First-principles data

ZnTe (space group P63mc)
functional: GGA-PBEsol
remark: without LO-TO splitting
highest zone-center phonon: 201 cm-1
lab value: ZnTe (zinc blende, F-43m): highest zone-centre phonon 177 cm⁻¹ (single crystal, 300 K, off-resonance Raman)

ordered FrBa₀.₅Sr₀.₅F₃ (space group #225), under biaxial strain of +2% in the (111) plane
functional: HSE
remark: without LO-TO splitting
highest zone-center phonon: 404 cm-1

InCuCa₂S₄ (space group #121)
functional: PET-MAD-S 1.6 (machine-learned potential)
remark: without LO-TO splitting
highest zone-center phonon: 303 cm-1

AuSc₃Y₃Si₂ (space group #189)
functional: PET-MAD-S 1.6 (machine-learned potential)
remark: without LO-TO splitting
highest zone-center phonon: 275 cm-1

NbLaCa₂O₆ (space group #12)
functional: GGA-PBEsol
remark: without LO-TO splitting
highest zone-center phonon: 743 cm-1

YPbSnI₇ (space group #8)
functional: GGA-PBEsol
remark: without LO-TO splitting
highest zone-center phonon: 184 cm-1

Al₃Ru₄Zr (space group #123)
functional: MACE-MPA-0 (machine-learned potential)
remark: without LO-TO splitting
highest zone-center phonon: 319 cm-1

CoRuSc₄ (space group #97)
functional: SOGGA
remark: without LO-TO splitting
highest zone-center phonon: 259 cm-1

CrRh3 (space group Pm-3m)
functional: SevenNet-l3i5 (machine-learned potential)
remark: without LO-TO splitting
highest zone-center phonon: 239 cm-1

Sn₂PtPdS₈ (space group #2), +3.6% biaxial (100) strain at constant perpendicular cell length
functional: HSE06+D3(BJ)
remark: without LO-TO splitting
highest zone-center phonon: 344 cm-1

VGaNaO₄ (space group #82)
functional: r²SCAN
remark: without LO-TO splitting
highest zone-center phonon: 828 cm-1

SnGa₂MgN₄ (space group #25)
functional: PET-MAD-S 1.6 (machine-learned potential)
remark: without LO-TO splitting
highest zone-center phonon: 703 cm-1

Sc₂AgAsSe₂ (space group #119), using the AgGa₂AsSe₂ cell parameters
functional: GGA-PBEsol
remark: without LO-TO splitting
highest zone-center phonon: 329 cm-1

TaIrAu (space group Imm2)
functional: SevenNet-0 (machine-learned potential)
remark: doubtful: it relaxed to a cell whose proportions differ from the given one's by over 8%; without LO-TO splitting
highest zone-center phonon: 153 cm-1

BaIr2BAs (space group I4mm)
functional: PET-OMat-S (machine-learned potential)
remark: without LO-TO splitting
highest zone-center phonon: 499 cm-1

TbRu2B2 (space group I4/mmm), -1.5% uniaxial strain along [110], other dimensions held
functional: GGA-PBEsol
remark: without LO-TO splitting
highest zone-center phonon: 563 cm-1